At the r2SCAN meta-GGA level, trigonal calcium manganese arsenide CaMn2As2 [#164] (remark: not the ground state) shows a lattice parameter a of 4.285 Å, a unit cell dimension c of 7.069 Å, a ρ_calc of 4.428 g cm⁻³, a mean nearest-neighbour distance of 2.693 Å, a minimum distance from Mn to its nearest neighbors of 2.602 Å and a longest Mn bond length in the first coordination shell of 2.673 Å. Measurements on CaMn2As2 (P-3m1) find a = 4.239, c = 7.027 Å (X-ray diffraction).
According to DFT-LDA, monoclinic SnHgAg2STe3 [#8] (at 4 GPa) (remark: doubtful: the gap is so narrow that the bands may be crossed or inverted) has a calculated min. direct gap of 0.231 eV.